Calculated properties

rhombohedral Ga5AlN6 [R3], -2.4% biaxial (0001) strain at constant perpendicular cell length | r²SCAN | electron band mass: 0.23 m_0
monoclinic NbSe2Br2 [C2/m], (001)-plane biaxial strain: +1.2% | GGA-PBE (remark: doubtful) | electron band mass: 0.56 m_0
Mg3Al2N4 [C2/c], +2.4% uniaxial strain along [100] | revTPSS | electron band mass: 0.26 m_0
orthorhombic CdZn2HgSe2Te2 [Cmm2] | r²SCAN | electron band mass: 0.07 m_0
cubic perovskite PbSnO3 | GGA-PBE | electron band mass: 0.25 m_0
monoclinic RuO4 [C2/c], +0.8% uniaxial strain parallel to [001] | r2SCAN+D3(BJ) | electron band mass: 2.41 m_0
monoclinic InGaO3 [Cm], +3% uniaxial strain parallel to [001] | GGA-PBEsol | electron band mass: 0.18 m_0
hexagonal WMoSe2Te2 [P-6m2], +0.75% uniaxial strain parallel to [1-100] | rVV10 | electron band mass: 0.48 m_0
monoclinic K5SnAs3 [P21/c], (001)-plane biaxial strain: +0.5% | GGA-PBEsol | electron band mass: 0.13 m_0
alpha-Ga2O3 [R-3c], -2% uniaxial strain along [0001] | GGA-PBEsol | electron band mass: 0.23 m_0; vs experimental value: Ga2O3 (alpha (corundum, rhombohedral), R-3c): electron mass 0.316 m_e (film, along c, infrared ellipsometry)
zincblende InP [F-43m] | WC | electron band mass: 0.03 m_0; vs experimental value: electron mass 0.079 m_e (interband magnetooptic transitions)
monoclinic Sn4S2SeTe [Pm] | GLLB-SC | electron band mass: 0.25 m_0
triclinic MoTe4Br [P-1], P = 4 GPa | r2SCAN+rVV10 | electron band mass: 0.34 m_0
rhombohedral ordered Sc0.5Al0.5N [R3m] | GGA-PBEsol | electron band mass: 1.76 m_0
ZrSi5N8 [Pm] | GFN1-xTB (tight binding) (remark: doubtful) | electron band mass: 4.71 m_0
rhombohedral LiNbS3 [R3c] | r²SCAN | electron band mass: 0.64 m_0
Cs2AgSbCl6 double perovskite, under +5.4% shear between [110] and [001] | BLYP (remark: doubtful) | electron band mass: 0.37 m_0
rhombohedral ordered AlP0.6As0.4 [R3m], (0001)-plane biaxial strain: +3% | PBE+D3(BJ) | electron band mass: 0.34 m_0
LaPbAlHfO6 [F-43m] | r²SCAN (remark: doubtful) | electron band mass: 0.85 m_0
GaAl2P2N [Imm2] | WC | electron band mass: 0.21 m_0
tetragonal Ba2ScNbO6 [P4/mmm] | revTPSS (remark: doubtful) | electron band mass: 0.42 m_0
orthorhombic GeSi5 [Pmma] | GGA-PBE (remark: doubtful) | electron band mass: 0.27 m_0
monoclinic BaCaHf2O6 [Pm], lattice fixed to that of BaCaTi2O6 | r²SCAN | electron band mass: 0.54 m_0
rhombohedral Zn7S4Se3 [R3m] | r²SCAN | electron band mass: 0.17 m_0
GaTe, 2D slab, strained +1% along both in-plane axes | GGA-PBEsol | electron band mass: 0.27 m_0
rhombohedral ordered AlP0.5As0.5 [R3m] | GGA-PBE | electron band mass: 0.32 m_0
monoclinic ordered In0.5Ga1.5O3 [Cm], (010)-plane biaxial strain: -1% | r²SCAN | electron band mass: 0.23 m_0
tetragonal CsNaPb2I6 [P4/mmm] | GGA-PBEsol | electron band mass: 0.16 m_0
Sr3GeSe [P3m1] | GGA-PBEsol | electron band mass: 0.17 m_0
tetragonal ordered AlP0.8As0.2 [I-4], (001)-plane biaxial strain: -2% | GGA-PBE | electron band mass: 0.32 m_0
tetragonal In5AlP6 [P-4m2], P = 1.5 GPa | vdW-DF (remark: doubtful: the result may owe much to the strain of another method's geometry) | electron band mass: 0.11 m_0
monoclinic Pb4SSeTe2 [C2] | GGA-PBE | electron band mass: 0.18 m_0